Li2YAu4 (I4/mmm)
functional: r²SCAN
energy of formation: -0.69 eV per atom

CrZr₁₅O₇N₁₇ (#1)
functional: r²SCAN
energy of formation: -2.19 eV per atom

Ag13Te (P3)
functional: r2SCAN+rVV10
energy of formation: 0.01 eV per atom

TiSeS (Pmn21)
functional: r2SCAN+rVV10
energy of formation: -1.41 eV per atom

Mo₂CdB₂ (#119)
functional: r²SCAN
energy of formation: -0.33 eV per atom

Rb₄Y₂ZnHfO₈ (#64)
functional: r2SCAN+rVV10
energy of formation: -2.69 eV per atom

CaZrO₃ (#148)
functional: r²SCAN
energy of formation: -3.58 eV per atom
lab value: CaZrO3 (Pnma): formation enthalpy = -1767 kJ/mol (298 K, Kubaschewski's thermochemical tables)

CsAlWSi₂N₅ (#1)
functional: r2SCAN+rVV10
energy of formation: -1.11 eV per atom

CsLiMoO4 (F-43m)
functional: r2SCAN+rVV10
energy of formation: -2.33 eV per atom

perovskite CaIrO₃
functional: r²SCAN
energy of formation: -1.86 eV per atom

Cs4Zr9N12 (P-3m1)
functional: r2SCAN+rVV10
energy of formation: -1.55 eV per atom

HfGaAlGe (#119)
functional: r²SCAN
energy of formation: -0.35 eV per atom

Pb₆S₅ (#12)
functional: r2SCAN+rVV10
energy of formation: -0.51 eV per atom

Mn₂Sb (#63)
functional: r²SCAN
energy of formation: -0.04 eV per atom
lab value: Mn2Sb (P4/nmm): formation enthalpy = -7.8 kcal/mol (298 K)

Cd₂TeO₅ (#15)
functional: r²SCAN
energy of formation: -1.25 eV per atom

Ca₂Au₉Zn₂Sn (#21)
functional: r²SCAN
energy of formation: -0.43 eV per atom

Cu₅GaRuV₆O₂₃ (#4)
functional: r2SCAN+U+rVV10
energy of formation: -1.67 eV per atom

BiGaO3 (R-3c)
functional: r²SCAN
energy of formation: -1.60 eV per atom

Al₃₁Sn₁₆SbTe₁₆ (#3)
functional: HSEsol
energy of formation: -0.14 eV per atom

Na₂CaGeO₄ (#82)
functional: HSE
energy of formation: -2.10 eV per atom

FeGa (#12)
functional: r²SCAN
energy of formation: -0.04 eV per atom

Al₂Se₃ (#169)
functional: r²SCAN
energy of formation: -1.01 eV per atom
lab value: Al2Se3 (phase not stated): formation enthalpy = -135.5 kcal/mol (298 K, combustion microbomb calorimetry)

NdAuIn (#189)
functional: r²SCAN
energy of formation: -0.85 eV per atom

TiGe₆NbMoF₂₄ (#1)
functional: r2SCAN+U+rVV10
energy of formation: -2.67 eV per atom